Computed values

β-Fe2PO5 (I41/amd), at 5 GPa
functional: r2SCAN meta-GGA
cell parameter a: 5.305 Å
unit-cell parameter c: 12.32 Å
volumetric mass density: 4.265 g cm⁻³
mean distance to the closest neighbouring atom: 1.713 Å
minimum first-shell distance around O: 1.522 Å
d_max from O to its first coordination shell: 2.033 Å
experiment: Fe2PO5 (α, Pnma) at ambient pressure: density 4.039 g/cm³ (single crystal); Fe2PO5 (I41/amd) at ambient pressure: a = 5.342, c = 12.485 Å (17 K, diffraction)